DFT results

Formula; Symmetry; Method; Volume [Å³ per atom]; measured
PdBaSi3; Fmm2, no. 42; BLYP; 21.8; -
MgS; R3m, no. 160; PBEsol; 22.6; MgS (Fm-3m): volume 17.61 Å³/atom (diffraction)